DFT results

According to r2SCAN, a neutral Y vacancy (16-fold site) in Y2Rh5P2 in P4/mmm (36-atom cell, from the pure elements) has a defect formation enthalpy ΔHf of 4.93 eV.
At the N12-SX level, neutral Ar in an interstitial position in SrYAgSe3 in C2/m (36-atom supercell) shows a theoretical maximum bandgap in the neighbourhood of the Fermi energy of 1.591 eV and a theoretical electronic gap between occupied and empty levels of 1.591 eV.
According to HSE06, Pd on the Pt site (10-fold site) in Fe2P-type Pt2Ge (8.33% Pd-doped) (remark: doubtful) has a density of states within about 0.4 eV of the Fermi energy of 0.209 states/eV per atom.
At the PBEsol level, the (110) facet of MoCo3Al2 in P4/mmm (film 7.7 angstroms in thickness) shows a theoretical band gap of 0.00 eV.
According to AM05, Sr2NiMoO6 in Fm-3m has a ΔHf of -2.30 eV per atom. In experiments on Sr2NiMoO6 (I4/m), the formation enthalpy is -2418 kJ/mol, or -2.506 eV/atom (powder, 298.15 K, drop solution calorimetry).
At the r2SCAN level, Hf2ZrAlN in Cmc21 shows a transverse wave speed cT in a polycrystalline solid of 3.286 km/s and a ΘD (elastic) of 422.0 K.
At the MS-PBEl level, a neutral Al vacancy in Ti3AlC in Cmcm (30-atom cell) shows a density of states within about 0.4 eV of the Fermi energy of 0.709 states/eV per atom.
According to r2SCAN+rVV10, the (10-11) facet of SrMn2F6 in P-31m (film 7.0 angstroms in thickness) (remark: doubtful: the result may have an error that comes from the set-up or the analysis) has a maximum local spin moment of 4.374 Bohr magnetons.
At the MS1 level, a neutral S vacancy (site 1 of 5) in Hf2Zr2TaS10 in P-3m1 (45-atom simulation cell, with respect to the elemental phases) (remark: doubtful: it includes the strain energy of another functional's geometry) shows a defect formation enthalpy ΔHf of 3.33 eV.
According to PBEsol+SOC, Te on the Cl site in a sheet of ScOCl (site fraction 1/8) has a net spin magnetisation per cell of 0.992 Bohr magnetons, a maximum local spin moment of 0.411 Bohr magnetons and a largest single-atom μ_orb (magnitude) of 0.212 Bohr magnetons.
According to rVV10, a sheet of ScClI2 in C2/m (1 layer) has an E_vac − E_VBM of 6.48 eV.
According to DD-r2SCANH, Bi2Se3O10 in C2/c has a theoretical maximum bandgap in the neighbourhood of the Fermi energy of 5.844 eV and a theoretical electronic gap between occupied and empty levels of 5.844 eV.
According to PBEsol, Ge on the Al site (site 2 of 6) in Re4Al11 in P-1 (9.09% Ge-doped) has a density of states within about 0.4 eV of the Fermi energy of 0.138 states/eV per atom.
According to HSE12s, Cu3SbS4 in Pmn21 has a density of states within about 0.4 eV of the Fermi energy of 0.001 states/eV per atom.
According to r2SCAN, the (110) facet of V5Al4 in I4/mmm (film 6.1 angstroms in thickness) has a density of states within about 0.2 eV of the Fermi energy of 0.679 states/eV per atom.
At the PBEsol level, Ta on the vanadium site in MgVO3 in Cmcm (site fraction 1/6) (remark: doubtful) shows a substitution energy E_sub of 0.05 eV.